First-principles data

formula; space group; case; experiment; theory; result
monoclinic Sr2VO4; P2_1/c; -; Sr2VO4 (I4/mmm): band gap = 0.2 eV (film, optical conductivity); HSE06 hybrid DFT; calculated Eg^dir 2.82 eV
MgAu7; I4/mmm; -; -; r2SCAN meta-GGA; electronic DOS at the Fermi energy 0.26 per eV per atom
tetragonal Zn2SnGeP4; I-4; -; -; r2SCAN shifted to the HSE06 gap; "index of refraction at 589 nm for light polarized perpendicular to the c-axis 3.66; refractive index along the c axis at 589 nm 3.67"
monoclinic RbBe2P3O10; C2/c; -; -; r2SCAN meta-GGA; "Be quadrupolar coupling magnitude 0.210 MHz; Be NQR frequency ν_NQR (highest line) 0.111 MHz"
cubic BaAuSi; P2_13; -; -; r2SCAN meta-GGA; "number of 5p electrons per barium atom in filled states 6.0; centroid of the occupied Ba 5p PDOS (EF = 0) -13.83 eV; number of 5d electrons per gold atom in filled states 9.6; centroid of the occupied Au 5d PDOS (EF = 0) -5.31 eV; number of 3p electrons per silicon atom in filled states 3.6; centroid of the occupied Si 3p PDOS (EF = 0) -2.58 eV"
tetragonal LaPd7P2; I4/mmm; -; -; r2SCAN meta-GGA; (ρλ)_max (worst transport axis) 29.8 ×10⁻¹⁶ Ω m²
trigonal Pb3MgTa2O9; P-3m1; -; -; r2SCAN meta-GGA; "calculated Eg^dir 3.17 eV; calculated band gap with SOC 2.76 eV"
monoclinic RbEuP4O12; P2_1/c; -; -; r2SCAN meta-GGA; "formation energy relative to the convex hull 0.0 meV/atom; cohesive energy per atom 5.37 eV per atom; density 3.71 g/cm^3"
trigonal BaYb2Sb2; P-3m1; antimony-121 Mössbauer spectra; -; r2SCAN+rVV10; "Sb Mössbauer isomer shift with respect to InSb 1.52 mm/s; quadrupole coupling eQV_zz at the Sb site -0.73 mm/s; principal EFG component Vzz at the Sb site 1.67 ×10²¹ V/m²; Sb quadrupolar asymmetry parameter ηQ 0.00"
orthorhombic Ba3Al2P4; Pnma; -; -; r2SCAN with spin–orbit coupling; electronic band gap at the r2SCAN+SOC level 1.59 eV
hexagonal ordered TaTe0.5Se1.5; P-6m2; -; -; r2SCAN+rVV10; site-resolved magnetic moment (Te) 0.03 μB
Rb2RuI2Cl4; C2/m; -; -; r2SCAN+rVV10; total magnetic moment per atom 0.0 Bohr magnetons per atom